crystal; symmetry; system; functional; remark; result; measured
hafnium tantalum arsenide HfTa4As4; No. 87; -; DFT (r2SCAN); -; bulk modulus B 126 GPa; -
magnesium phosphide Mg2P; No. 164; -; DFT (r2SCAN); -; formation enthalpy -0.53 eV/atom; -
Ti2Al intermetallic; No. 194; -; the RPA on formation and cohesion (on PBEsol's orbitals); from hcp Ti; ΔEf^RPA -0.31 eV/atom; -
He2MnMoF6; No. 225; -; DFT (r2SCAN); -; formation enthalpy -2.22 eV/atom; -
yttrium thorium iron germanide YThFe4Ge4; No. 123; -; anisotropic Eliashberg theory in PBEsol; -; anisotropic Eliashberg Tc 0.0 K; -
LiScSiO4; No. 12; -; DFT (r2SCAN); -; "shear modulus of elasticity 29 GPa; Young modulus 76 GPa"; -
cesium oxide Cs2O; No. 60; -; hybrid DFT (HSE06); -; calculated Eg (direct) 2.68 eV; Cs2O (R-3m): smallest direct gap 2.2 eV (powder, 4.2 K, optical absorption)
glaserite-type K3YV2O8; -; -; DFT (r2SCAN); -; formation enthalpy -2.80 eV/atom; -
Li4Mg3GeAs2; No. 156; -; hybrid DFT (HSE06); -; calculated energy band gap 1.00 eV; -
potassium lithium chromium iodide K2LiCrI6; No. 164; -; r2SCAN+rVV10; -; "maximum magnetic moment on an individual atom 3.08 μ_B; μ_0M_s 0.00 T; E(lowest non-FM order) − E(FM) -5 meV per magnetic atom"; -
W2CoBe2; Immm; -; DFT (r2SCAN); -; average volume per atom 11.1 Å³ per atom; -
Bi2B2O3Te3; No. 155; -; r2SCAN+rVV10; -; bulk modulus B 33 GPa; -
C2F; No. 164; -; hybrid DFT (HSE06); -; calculated Eg (direct) 5.55 eV; -
TiRe3B2; Fmm2; -; DFT (r2SCAN); -; bulk modulus B 343 GPa; -
Li9Fe5O14; P1; -; r2SCAN+U; -; formation enthalpy -1.85 eV/atom; -
copper scandium sulfide Cu5ScS4; No. 10; no spin; DFT (r2SCAN); -; formation enthalpy -0.69 eV/atom; -